- PbGeF8 [Cmmm]: diffusion Monte Carlo on cohesion (with LDA's fixed nodes) cohesive energy E_coh from diffusion quantum Monte Carlo 3.71 eV per atom
- AuRbSe [Cmcm]: DFT (PBE) volume 35.5 Å³ per atom; vs measured: volume 31.76 Å³/atom (diffraction)